[AM05] LiRu2CuO6 (R32, #155): D(E) averaged from about 0.2 eV below to about 0.2 eV above EF = 0.661 states/eV per atom
[PBEsol] WRuIrCo (Pmmm), -0.75% uniaxial strain along [100]: longest Ir–neighbour distance in the first coordination sphere = 2.677 Å, average transverse strain = 0.257 %
[r2SCAN+rVV10] SnOS (P2_13, #198): hole effective mass mh* harmonically averaged over directions = 1.378 m_0
[r²SCAN] TaSF2 (P4/mmm, #123): D(E) averaged from about 0.2 eV below to about 0.2 eV above EF = 0.454 states/eV per atom, average band velocity magnitude at EF = 5.123 10⁵ m/s
[PBE] AsAlO3 (R3m, #160), at 1.5 gigapascals: dilatation ΔV/V = -1.478 %
[HSE06] hexagonal Na3Sb: theoretical band-gap energy = 1.1 eV [experiment: band gap 1.1 eV (α)]
[LDA] PTaC2 (P3m1): D(E) averaged from about 0.2 eV below to about 0.2 eV above EF = 0.266 states/eV per atom
[rVV10] GaB2N2Sb (Cm, #8), at 8 gigapascals: lattice parameter a = 6.696 Å, lattice parameter b = 5.938 Å, lattice parameter c = 5.082 Å, mass density = 4.548 g cm⁻³, mean NN distance = 1.603 Å, minimum first-shell distance around Ga = 2.029 Å
[LDA] Ge4S3Se5 (C2, #5), (001) biaxial strain, ε = +1%: theoretical band-gap energy = 1.4 eV
[vdW-DF2] Ga3In2Sb5 (R3m, #160): mean atomic volume = 37 Å³/atom
[r²SCAN] Ba3SrNb2O9 (P6_3/mmc, #194), (0001) biaxial strain, ε = -1.5%: out-of-plane strain normal to (0001) = 1.337 %
[LDA] NiSi (Pmmn, #59), +2.4% axial strain in the [010] direction: mean atomic volume = 11 Å³/atom [experiment: unstrained NiSi (Pnma): volume 12.10 Å³/atom (diffraction)]
[LDA] CsCaI2Br (Pmmm, #47), under biaxial strain of +2% in the (001) plane, other dimensions fixed: theoretical band-gap energy = 3.4 eV
[LDA] Ga2AlAsSb2 (P3m1): min. optical phonon freq. at Γ (imag. as negative) = 42.61 cm⁻¹
[MACE-MPA-0 (machine-learned potential)] La2TiVO6 (Fm-3m, #225): mean atomic volume = 12 Å³/atom
[PBEsol] B2 ZrRu (Pm-3m), +1.2% biaxial strain in the (001) plane: mass density = 9.310 g cm⁻³, mean NN distance = 2.814 Å, minimum first-shell distance around Ru = 2.814 Å, longest Ru–neighbour distance in the first coordination sphere = 2.814 Å, out-of-plane strain normal to (001) = -0.787 %
[r²SCAN] Ni3Ga (Fm-3m, #225): theoretical band-gap energy = 0.0 eV [experiment: Ni3Ga (Cu3Au type, Pm-3m): band gap 0 eV (a metal, no gap)]
[PET-OMat-S (machine-learned potential)] NbMoCo6 (P-6m2, #187): B0 = 223 GPa
[SevenNet-0+D3(BJ) (machine-learned potential)] Al2SeS (R3m, #160): min. optical phonon freq. at Γ (imag. as negative) = 49.02 cm⁻¹
[rev-vdW-DF2] CdI2-type HfSe2: mean atomic volume = 25 Å³/atom
[r²SCAN] β-Fe2PO5, +1.6% axial strain in the [001] direction: mean atomic volume = 11 Å³/atom [experiment: unstrained Fe2PO5 (I41/amd): volume 11.13 Å³/atom (17 K, diffraction)]
[PW91] corundum-type Ti2O3, (10-10) biaxial strain, ε = +2%: strain energy Es = 8.470 meV atom⁻¹, half-trace of the in-plane stress tensor (compression negative) = 6.356 GPa
[rev-vdW-DF2] Sn2Ge2SSe3 (Pm, #6): formation energy per atom = -0.4 eV atom⁻¹
[r²SCAN] vacancy-ordered double perovskite Cs2TeCl6, at 3 gigapascals: mean atomic volume = 28 Å³/atom [experiment: Cs2TeCl6 (Fm-3m) at ambient pressure: volume 31.69 Å³/atom (diffraction)]